At the PBE level, Ga2PSb (P3m1) shows a unit cell dimension a of 4.132 Å and a lattice constant c of 6.833 Å.
At the PBE level, Zr substituting for Ti in MgB2TiO6 (R-3) (1 in 4) shows a unit cell dimension a of 4.716 Å, a lattice constant c of 14.93 Å, a ⟨d_NN⟩ (dopant site, 6-fold coordination) of 2.104 Å and an atomic volume change ΔΩ/Ω_0 of 2.180 %.
At the PBEsol level, selenium substituting for nitrogen (site 1 of 2) in β-silicon nitride (1 in 16) shows a unit cell dimension a of 7.780 Å, a lattice constant c of 2.944 Å, a ⟨d_NN⟩ (dopant site, 3-fold coordination) of 2.289 Å and an atomic volume change ΔΩ/Ω_0 of 5.226 %.
According to PBE, Ga₂AlN₃ (P3m1) has a unit cell dimension a of 3.182 Å and a lattice constant c of 7.795 Å.
At the PBEsol level, F substituting for O (next to 4 Y) in LaYO3 (P-3m1) (16.7% F) shows a unit cell dimension a of 3.750 Å, a lattice constant c of 12.12 Å, a ⟨d_NN⟩ (dopant site, 4-fold coordination) of 2.305 Å and an atomic volume change ΔΩ/Ω_0 of 0.986 %.
At the PBE+D3(BJ) level, CeTe₃ (cerium tritelluride) (Cmcm) shows a unit cell dimension a of 4.351 Å, a lattice constant b of 24.97 Å, a lattice constant c of 4.359 Å, a calculated density of 7.335 g/cm³, a mean nearest-neighbour distance of 3.145 Å and a mean interlayer spacing ⟨d⟩ of 12.48 Å. Experiment gives it b = 26.02 Å (single crystal, X-ray diffraction, on the paper's own axes).
According to PBE+D3(BJ), Sb₂S₃ (antimony sulfide) (Pnma) has a unit cell dimension a of 11.18 Å, a lattice constant b of 3.846 Å, a lattice constant c of 10.93 Å, a calculated density of 4.804 g/cm³, a mean nearest-neighbour distance of 2.544 Å and a mean interlayer spacing ⟨d⟩ of 5.589 Å. When it is measured, a = 11.311, b = 3.836, c = 11.227 Å (300 K, powder XRD, on the paper's own axes) and the density is 4.6 g/cm³ (orthorhombic).
At the PBEsol level, alpha-quartz silica (P3₂21) shows a unit cell dimension a of 4.958 Å, a lattice constant c of 5.453 Å, a calculated density of 2.578 g/cm³, a mean nearest-neighbour distance of 1.621 Å and a Si–neighbour distance averaged over the 4 closest atoms of 1.623 Å. In experiments on SiO2 (P3221), a = 4.913, c = 5.405 Å (α-quartz) and the density is 2.65 g/cm³ (β-quartz (low-temperature form, trigonal), 293 K).
According to r²SCAN, Cd₅ZnS₅Se (P3m1) has a unit cell dimension a of 4.123 Å and a lattice constant c of 20.34 Å.
According to PBEsol, zinc substituting for indium in AgInAsCl (I2₁2₁2₁) (1 in 8) has a unit cell dimension a of 6.034 Å, a lattice constant b of 6.474 Å, a lattice constant c of 10.92 Å, a ⟨d_NN⟩ (dopant site, 4-fold coordination) of 2.431 Å and an atomic volume change ΔΩ/Ω_0 of -1.857 %.
According to PBE, ruthenium substituting for niobium in TaNb₂N₃ (P6̄m2) (1 in 8) has a unit cell dimension a of 2.960 Å, a lattice constant c of 8.615 Å, a ⟨d_NN⟩ (dopant site, 6-fold coordination) of 2.322 Å and an atomic volume change ΔΩ/Ω_0 of -0.149 %.
According to PBEsol, Ti₄CdAlC₂ (P6̄m2) has a unit cell dimension a of 3.049 Å, a lattice constant c of 13.99 Å, a calculated density of 5.233 g/cm³, a mean nearest-neighbour distance of 2.305 Å and a closest atom–atom distance of 2.085 Å.
According to PBEsol, lead substituting for antimony in half-Heusler titanium cobalt antimonide (F4̄3m) (1 in 8) has a unit cell dimension a of 5.835 Å, a ⟨d_NN⟩ (dopant site, 4-fold coordination) of 2.583 Å and an atomic volume change ΔΩ/Ω_0 of 0.941 %.
At the PBE level, PbGe (F4̄3m) shows a unit cell dimension a of 6.427 Å.
At the PBEsol level, zirconium substituting for niobium in C11b niobium disilicide (1 in 9) shows a unit cell dimension a of 3.264 Å, a lattice constant c of 8.261 Å, a ⟨d_NN⟩ (dopant site, 10-fold coordination) of 2.758 Å and an atomic volume change ΔΩ/Ω_0 of 1.376 %.
According to PBE, InAl3N4 (P3m1) has a unit cell dimension a of 3.230 Å and a lattice constant c of 10.55 Å.